DFT results

Task: estimate the DFT-PBEsol result for thortveitite-type magnesium diarsenate (+1% isotropic strain within the (001) plane).
Answer: energy relative to the unstrained structure 0.997 meV/atom and half-trace of the in-plane stress tensor (compression negative) 1.296 GPa

Q: What does DFT (LDA) give for Mg2O3Zn (I4/mmm, #139) (ε = +1.6% along [100], all other strain components zero)?
A: The frequency of the lowest Γ-point optical mode (negative values denote imaginary frequencies) is 164.9 1/cm.

Q: What does DFT-PBEsol give for corundum-type diindium trioxide (-2% isotropic strain within the (0001) plane)?
A: The mean atomic volume is 12.5 Å3/atom.
In the lab, unstrained In2O3 (R-3c) shows a volume of 12.61 Å³/atom (diffraction).

Task: estimate the MACE-MPA-0 (machine-learned potential) result for AsMnPPb (P3m1, #156).
Answer: frequency of the lowest Γ-point optical mode (negative values denote imaginary frequencies) 37.76 1/cm

Task: estimate the DFT-PBE result for rhodium monogermanide (Pnma, #62) ([001]–[010] shear strain: +3.6%).
Answer: calculated band gap 0.00 eV
Measurements on unstrained RhGe (Pnma) find a band gap of 0 eV (a metal, no gap).

Task: estimate the DFT-HSE06 result for ferroselite (iron diselenide).
Answer: calculated band gap 1.50 eV
Experimentally, it has a band gap of 0.9 eV.

Q: What does DFT (LDA) give for Ge2V2Te5 (P-3m1)?
A: The mean atomic volume is 24.5 Å3/atom.

Task: estimate the HSE06@PBE result for zirconium disulphide (P2_1/c, #14) (-0.75% axial strain in the [001] direction).
Answer: calculated band gap 1.57 eV
In experiments on unstrained ZrS2 (P-3m1), the band gap is 1.78 eV (single crystal, optical absorption).